{"formula": "LiCuSn2", "sg": "P4/mmm", "xc": "GGA-PBEsol", "volume [Å^3/atom]": 19.3}
{"formula": "Ti3ON", "sg": "Imm2", "xc": "r²SCAN", "volume [Å^3/atom]": 11.2}
{"formula": "trigonal Lu2O2Te", "sg": "P-3m1", "xc": "r²SCAN", "volume [Å^3/atom]": 17.8}
{"formula": "trigonal LaZrTaO6", "sg": "P321", "xc": "GGA-PBEsol", "volume [Å^3/atom]": 13.7}
{"formula": "YCuTe2", "sg": "P63mc", "xc": "HSE06+D3", "volume [Å^3/atom]": 26.9}
{"formula": "hexagonal TiRh6B4", "sg": "P-6m2", "xc": "r²SCAN", "volume [Å^3/atom]": 11.2}
{"formula": "hexagonal LiMgGa", "sg": "P-62m", "xc": "GGA-PBE", "volume [Å^3/atom]": 18.1}
{"formula": "Y2Ti3MoO12", "sg": "P21/c", "xc": "r²SCAN", "volume [Å^3/atom]": 11.4}
{"formula": "cubic Cu8P4H", "sg": "Pm-3m", "xc": "r²SCAN", "volume [Å^3/atom]": 12.6}
{"formula": "trigonal Sn3TeSe5", "sg": "P31m", "xc": "r2SCAN+rVV10", "volume [Å^3/atom]": 27.5}
{"formula": "monoclinic ZrTe2Br2", "sg": "C2/m", "xc": "r2SCAN+rVV10", "volume [Å^3/atom]": 30.8}
{"formula": "La2GeBr2", "sg": "P-3m1", "xc": "r2SCAN+rVV10", "volume [Å^3/atom]": 33.3}
{"formula": "tetragonal YTh", "sg": "P4/mmm", "xc": "GGA-PBEsol", "volume [Å^3/atom]": 30.6}
{"formula": "tetragonal LaBiO2Cl2", "sg": "P4mm", "xc": "GGA-PBEsol", "volume [Å^3/atom]": 18.6}
{"formula": "trigonal BaGaSiH", "sg": "P3m1", "experiment": "volume 21.11 Å³/atom (diffraction)", "xc": "HSE", "volume [Å^3/atom]": 20.7}
{"formula": "cubic boron arsenide", "sg": "F-43m", "experiment": "volume 13.63 Å³/atom (diffraction)", "xc": "r²SCAN", "volume [Å^3/atom]": 13.7}
{"formula": "monoclinic LuZrF7", "sg": "P21", "xc": "r²SCAN", "volume [Å^3/atom]": 15.0}
{"formula": "CuGaO2", "sg": "Pna21", "experiment": "volume 11.90 Å³/atom (293 K, diffraction)", "xc": "r2SCAN+rVV10", "volume [Å^3/atom]": 11.7}
{"formula": "Pd5GaSn2", "sg": "I4/mcm", "xc": "r²SCAN", "volume [Å^3/atom]": 16.6}
{"formula": "cubic SrLa3SbSe3", "sg": "Pm-3m", "xc": "r2SCAN+rVV10", "volume [Å^3/atom]": 30.4}
{"formula": "Zr5BeSn3", "sg": "P63/mcm", "xc": "r²SCAN", "volume [Å^3/atom]": 20.8}
{"formula": "hexagonal MoSi2N4", "sg": "P63/mmc", "xc": "r²SCAN", "volume [Å^3/atom]": 10.4}
{"formula": "hexagonal LaRh6Ge4", "sg": "P-6m2", "xc": "r²SCAN", "volume [Å^3/atom]": 15.7}
{"formula": "tetragonal ordered Sr0.5Ca0.5PbTe2", "sg": "P4/mmm", "xc": "r²SCAN", "volume [Å^3/atom]": 35.1}